| Compound | Symmetry | System | measured | Functional | Result |
|---|---|---|---|---|---|
| Sc2H2ClBr3 | P3m1 | - | - | rVV10 | formation energy -1.6 eV/atom |
| NiCu2Al | P4/mmm | - | - | r²SCAN | density 7.602 g/cm³; mean distance to the nearest neighbour 2.501 Å; lattice constant a 3.537 Å; lattice constant c 3.715 Å; mean distance from the Ni site to its 12 nearest neighbours 2.544 Å |
| HgAu5Cu2 | I4/mmm | - | - | MACE-MPA-0 (machine-learned potential) | elastic Debye temperature 157.0 K |
| MgZn2O3 | I4/mmm | +0.75% biaxial strain in the (001) plane | MgZn2O3 (alloy, P63mc): band gap = 3.99 eV (film, optical transmission) | DD-RSH-CAM | computed smallest direct gap 5.505 eV |